Calculated properties

| Formula | Symmetry | Case | Method | Remark | Result | measured |
|---|---|---|---|---|---|---|
| cubic lanthanum hexaboride | #221 | - | PBEsol | - | volume 10.1 Å^3/atom | volume 10.26 Å³/atom (diffraction) |
| cubic Ag$_{3}$S$_{4}$TlZr | #215 | cell parameters taken from Ag$_{3}$TlTiS$_{4}$ | RS-DDH | - | computed bandgap 3.11 eV | - |
| orthorhombic AuLaS$_{3}$Sn | #63 | - | PET-OMat-S (machine-learned potential) | without LO-TO splitting | highest phonon wavenumber at q = 0 (without LO–TO splitting) 327 cm^-1 | - |
| rhombohedral P$_{2}$ScTi | #166 | - | PBEsol | - | near-Fermi-level density of states (DOS, window half-width ≈ 0.2 eV) 0.506 states/eV per atom; avg. Fermi velocity v$_{F}$ 4.374 10⁵ m/s; G$_{VRH}$ 76.24 GPa; Hill Young's modulus E$_{H}$ 190.0 GPa; second-order elastic constant C$_{11}$ 220.6 GPa; second-order elastic constant C$_{12}$ 62.36 GPa | - |
| rhombohedral Al$_{4}$CuPt$_{2}$ | #166 | - | MACE-MPA-0 (machine-learned potential) | - | G$_{VRH}$ 42.05 GPa; Hill Young's modulus E$_{H}$ 114.4 GPa; second-order elastic constant C$_{11}$ 219.4 GPa; second-order elastic constant C$_{12}$ 110.6 GPa; second-order elastic constant C$_{13}$ 91.51 GPa; second-order elastic constant C$_{33}$ 208.4 GPa | - |
| rhombohedral Au$_{3}$Cu$_{2}$ | #166 | cell parameters taken from Pd$_{3}$Cu$_{2}$ | r²SCAN | - | mean distance to the closest neighbouring atom 2.534 Å; ⟨d⟩ from the Au site to its 12 NNs 2.746 Å | - |
| Bi2InO4F | C2/m | +1.6% biaxial strain in the (001) plane, other dimensions held | PBEsol | - | strong-absorption onset (α = 10 μm⁻¹) 3.228 eV; R at 589 nm 21.51 %; refractive index at a wavelength of 589 nm 2.730; k (589 nm) 0.004; refractive index at a wavelength of 193 nm 2.079; k (193 nm) 1.649 | - |
| triclinic C$_{3}$H$_{6}$N$_{8}$ | #2 | 1.5 GPa | rVV10 | doubtful | reciprocal of the direction-averaged inverse hole effective mass 2.791 mₑ | - |